Formula & Symmetry & experimental value & Functional & Remark & Result \\
\hline
Bi$_{3}$Ga$_{2}$IrO$_{9}$ & P$\bar{1}$, #2 & - & HSE06+D3 & - & theoretical minimum vertical gap between the valence and conduction bands 2.11 eV; theoretical band gap with SOC 1.90 eV; mass per unit volume 8.64 g/cc; energy above the convex hull of competing phases 113 meV per atom \\
AgHgVO$_{4}$ & Pnma, #62 & - & HSE06 & - & theoretical minimum vertical gap between the valence and conduction bands 3.24 eV \\
AgNb$_{2}$O$_{6}$ & Pbcn, #60 & - & HSE06 & - & theoretical minimum vertical gap between the valence and conduction bands 2.19 eV \\
α-NaFeO$_{2}$ & - & - & r2SCAN+U+rVV10 & - & theoretical minimum vertical gap between the valence and conduction bands 2.06 eV \\
AlAsO$_{4}$ & C222$_{1}$, #20 & - & HSE06 & - & theoretical minimum vertical gap between the valence and conduction bands 6.23 eV \\
LiGdAg3Ir3(SO4)8 & C2 & - & HSE06 & - & theoretical minimum vertical gap between the valence and conduction bands 3.61 eV \\
Rb$_{3}$Ho$_{2}$I$_{9}$ & P6$_{3}$/m, #176 & - & HSE06 & 4f levels left out & theoretical minimum vertical gap between the valence and conduction bands 3.91 eV \\
InGa2N3 & Cmc21 & - & HSEsol & - & theoretical minimum vertical gap between the valence and conduction bands 2.27 eV; theoretical band gap with SOC 2.26 eV; mass per unit volume 6.67 g/cc; energy above the convex hull of competing phases 11 meV per atom \\
NaCd2AlO4 & Pmn21 & - & HSE06 & - & theoretical minimum vertical gap between the valence and conduction bands 3.17 eV; theoretical band gap with SOC 2.96 eV \\
MgBe$_{3}$O$_{4}$ & Pmn2$_{1}$, #31 & - & HSE06 & - & theoretical minimum vertical gap between the valence and conduction bands 7.75 eV; mass per unit volume 3.04 g/cc; energy above the convex hull of competing phases 72 meV per atom \\
BaCaZrF$_{8}$ & C2/c, #15 & - & HSE06 & - & theoretical minimum vertical gap between the valence and conduction bands 8.26 eV; mass per unit volume 4.66 g/cc; energy above the convex hull of competing phases 6 meV per atom \\
Sn3GeO8 & P21/c & - & HSE06 & - & theoretical minimum vertical gap between the valence and conduction bands 2.90 eV; theoretical band gap with SOC 2.91 eV \\
Ga2Ti4O9 & C2/c & - & r²SCAN & - & theoretical minimum vertical gap between the valence and conduction bands 0.50 eV; theoretical band gap with SOC 0.47 eV \\
AgAl$_{2}$O$_{4}$ & P2/m, #10 & - & r²SCAN & - & theoretical minimum vertical gap between the valence and conduction bands 0.73 eV \\
beta-GaS & - & smallest direct gap = 2.8 eV (298 K, approximate one-photon absorption edge) & HSE06 & - & theoretical minimum vertical gap between the valence and conduction bands 2.76 eV \\
TaAsO$_{4}$ & I$\bar{4}$, #82 & - & HSE06 & - & theoretical minimum vertical gap between the valence and conduction bands 4.92 eV; theoretical band gap with SOC 4.85 eV \\
Fe$_{2}$SiO$_{4}$ olivine & - & density = 4.3 g/cm³ (293 K) & HSE06 & - & theoretical minimum vertical gap between the valence and conduction bands 3.21 eV; mass per unit volume 4.40 g/cc; energy above the convex hull of competing phases -30 meV per atom \\
Li$_{6}$LaYAs$_{4}$ & P$\bar{3}$m1, #164 & - & HSE06 & - & theoretical minimum vertical gap between the valence and conduction bands 1.47 eV; theoretical band gap with SOC 0.62 eV \\
Rb$_{2}$CaZn$_{2}$Si$_{2}$H$_{10}$ & P$\bar{1}$, #2 & - & HSE06 & - & theoretical minimum vertical gap between the valence and conduction bands 3.73 eV \\
Mg2V2O7 & C2/m & - & r2SCAN+U & - & theoretical minimum vertical gap between the valence and conduction bands 3.06 eV \\
Cu2WO4 & I41/amd & Cu2WO4 (P1): band gap = 1.97 eV (powder, diffuse reflectance) & r2SCAN+U+rVV10 & - & theoretical minimum vertical gap between the valence and conduction bands 2.12 eV \\
Li$_{2}$Ga$_{2}$GeS$_{6}$ & Fdd2, #43 & band gap = 3.36 eV (orthorhombic, approximate), band gap = 3.72 eV (orthorhombic, 80 K) & HSE06 & - & theoretical minimum vertical gap between the valence and conduction bands 3.81 eV; theoretical band gap with SOC 3.76 eV; mass per unit volume 2.87 g/cc; energy above the convex hull of competing phases 40 meV per atom \\
Ba$_{5}$Ge$_{4}$S$_{3}$ & P2$_{1}$/m, #11 & - & HSE06 & - & theoretical minimum vertical gap between the valence and conduction bands 1.42 eV; theoretical band gap with SOC 1.26 eV \\
Cs2NaYBr6 & R-3m & - & HSE06 & - & theoretical minimum vertical gap between the valence and conduction bands 5.44 eV \\
Cd$_{2}$SnSiAs$_{4}$ & I$\bar{4}$, #82 & - & HSE06 & - & theoretical minimum vertical gap between the valence and conduction bands 0.92 eV; theoretical band gap with SOC 0.84 eV \\
La3ScO6 & R-3 & - & HSE06 & - & theoretical minimum vertical gap between the valence and conduction bands 5.64 eV \\
MgAl$_{2}$ON$_{2}$HF & P$\bar{3}$m1, #164 & - & HSE06 & - & theoretical minimum vertical gap between the valence and conduction bands 0.47 eV \\
SnS2 & Fd-3m & SnS2 (2H): band gap = 2.18 eV; SnS2 (CdI2 type, P-3m1): smallest direct gap = 2.88 eV (single crystal, forbidden direct transitions, optical absorption) & HSE06 & - & theoretical minimum vertical gap between the valence and conduction bands 2.17 eV; theoretical band gap with SOC 2.02 eV \\
LaCeAl2O6 & R32, rhombohedral & - & r2SCAN+U & - & theoretical minimum vertical gap between the valence and conduction bands 2.00 eV \\
LiAg$_{2}$SbS$_{4}$ & I$\bar{4}$, #82 & - & r2SCAN+rVV10 & - & theoretical minimum vertical gap between the valence and conduction bands 1.13 eV \\
TlCuF$_{3}$ & I4/mcm, #140 & - & HSE06 & - & theoretical minimum vertical gap between the valence and conduction bands 3.75 eV \\
Cu2HgSnSe2S2 & C2 & - & HSE06 & - & theoretical minimum vertical gap between the valence and conduction bands 0.51 eV; theoretical band gap with SOC 0.48 eV \\